DFT results

Within AM05, rock-salt lead selenide [Fm$\bar{3}$m] is found to have a calculated band gap of 0.28 eV. When it is measured, the band gap is 0.27 eV (powder, diffuse reflectance).